Simulation summary

We ran r2SCAN on Mn₂FeGa in P4/mmm (remark: doubtful: it relaxed to a cell whose proportions differ from the given one's by over 8%; without LO-TO splitting) and found that its highest Γ-point phonon frequency is 267 cm⁻¹.

When Ti2AgAl8 in P4/mmm is calculated with SevenNet-0 (machine-learned potential) (remark: without LO-TO splitting), the highest Γ-point phonon frequency is 294 cm⁻¹.

When ordered AgInSe₀.₅S₁.₅ in C2 (+1.5% (001) biaxial strain, out-of-plane dimension fixed) is calculated with HSE06 (remark: without LO-TO splitting), the highest Γ-point phonon frequency is 312 cm⁻¹.

When TiO₂ in Pna2₁ is calculated with PET-MAD-S 1.6 (machine-learned potential) (remark: without LO-TO splitting), the highest Γ-point phonon frequency is 934 cm⁻¹. When TiO2 (rutile, P42/mnm) is measured, the highest zone-centre phonon is 826 cm⁻¹ (Raman).

We ran PBEsol on LaLuPS in R3m (remark: without LO-TO splitting) and found that its highest Γ-point phonon frequency is 310 cm⁻¹.

When AlIn₃NP₃ in Cm is calculated with GFN1-xTB (tight binding) (remark: without LO-TO splitting), the highest Γ-point phonon frequency is 525 cm⁻¹.

When In₂Al₂NP₃ in Amm2 is calculated with PBEsol (remark: without LO-TO splitting), the highest Γ-point phonon frequency is 588 cm⁻¹.

We ran PBEsol+D3 on PSeCl in P3m1 (constrained to the AsSeCl lattice) (remark: without LO-TO splitting) and found that its highest Γ-point phonon frequency is 362 cm⁻¹.

We ran HSE06 on Pt5Al in P-62m (remark: without LO-TO splitting) and found that its highest Γ-point phonon frequency is 208 cm⁻¹.

When Ag₂HgGeSe₂Te₂ in Fmm2 is calculated with r2SCAN (remark: without LO-TO splitting), the highest Γ-point phonon frequency is 241 cm⁻¹.

We ran PBEsol on Al₂Si₂S₃O₃ in P1 (remark: without LO-TO splitting) and found that its highest Γ-point phonon frequency is 850 cm⁻¹.

When CaO in P6₃mc is calculated with rVV10 (remark: without LO-TO splitting), the highest Γ-point phonon frequency is 466 cm⁻¹. When CaO (Fm-3m) is measured, the highest zone-centre phonon is 295 cm⁻¹ (infrared dielectric response).